Computed values

Ba2AgSb [Fm-3m]; HSEsol; energy of formation: -0.82 eV per atom
Tl2HgO2 [P-3m1]; HSE06; calculated band gap: 2.11 eV
K2Nb3Tc3Se6 [P-6]; r2SCAN; energy of formation: -0.94 eV per atom
pyrochlore Y2Mn2O7; r²SCAN+U; net moment: 0.55 μB per atom [experiment: saturation moment per atom = 0.4818 μB (powder, 5 K, magnetization versus field)]
Eu2SiSe4 [P21]; r²SCAN+U, with Eu²⁺ and U = 5 eV; position of the lowest empty 4f level by r2SCAN+U: 10.0 eV; position of the highest filled 4f level by r2SCAN+U: -0.1 eV
Ti6RhIr [P2/m], treated as non-magnetic; PBE; shear modulus: 18 GPa; Young's modulus: 53 GPa
Fe3VO6 [P-1]; r²SCAN+U; largest atomic moment: 3.91 μB; lead of parallel spins over the best other order: -195.2 meV per magnetic atom
Ca3Mg3N4 [P3m1]; r²SCAN+rVV10; volume: 14.3 Å³ per atom
La2Ni2Cl [P-6m2]; r²SCAN+rVV10; net moment: 0.00 μB per atom
MnFeCo2P2 [P21/m]; PBE; net moment: 0.85 μB per atom
CuBr-IV; r²SCAN+D4; volume: 21.6 Å³ per atom [experiment: CuBr (F-43m): volume = 23.09 Å³/atom (diffraction)]
SrRh3Cu2 [P6/mmm]; r2SCAN; largest atomic moment: 0.49 μB; magnetisation: 0.00 T; size of the spin polarisation at Fermi level: 0.0 %; lead of parallel spins over the best other order: -19.9 meV per magnetic atom
A15 Ti3Ir; PBEsol; volume: 15.2 Å³ per atom [experiment: volume = 15.64 Å³/atom (diffraction)]
EuGaGe [P63/mmc]; r2SCAN; shear modulus: 43.3 GPa; Young's modulus: 103 GPa
EuPtAs [I41md]; r2SCAN; volume: 22.2 Å³ per atom
Ca2AuSb [Fm-3m]; HSE06 with spin-orbit coupling; band gap with spin-orbit coupling in HSE06: 0.07 eV; spin splitting at the valence edge in HSE06: 0.000 meV; Rashba coefficient of the valence edge in HSE06: 0.00 eV Å; spin splitting at the conduction edge in HSE06: 0.000 meV; Rashba coefficient of the conduction edge in HSE06: 0.00 eV Å; valley splitting of the valence edge in HSE06: 0.000 meV
FeAl2O4 spinel; r2SCAN; energy of formation: -2.72 eV per atom [experiment: formation enthalpy = -1951 kJ/mol (298.15 K, assessed experimental thermochemistry)]
LiCoCrO4 [Imma]; r²SCAN+U; density: 4.49 g/cm³; energy above competing phases: 95 meV/atom
CaB2O4 [I-4]; HSE06; volume: 9.4 Å³ per atom [experiment: CaB2O4 (Pccn): volume = 10.35 Å³/atom (diffraction)]
orthorhombic FeTe2; r2SCAN; density: 8.13 g/cm³; energy above competing phases: 25 meV/atom; cohesive energy: 3.13 eV/atom [experiment: density = 8.094 g/cm³ (frohbergite, X-ray), cohesive energy = 3.02 eV per atom (atomization enthalpy at 298 K, from formation enthalpy)]
(PHCl2)(PF3) [P1]; r²SCAN+D4; density: 1.94 g/cm³; energy above competing phases: 69 meV/atom
Na3MgF5 [P63/mcm]; r2SCAN; energy of formation: -3.13 eV per atom
OsPS [P21/c]; r²SCAN+rVV10; energy of formation: -0.65 eV per atom
NbIrGa [F-43m]; PBE; density: 10.67 g/cm³; energy above competing phases: 73 meV/atom; cohesive energy: 6.06 eV/atom; states at Fermi level: 1.53 per eV per atom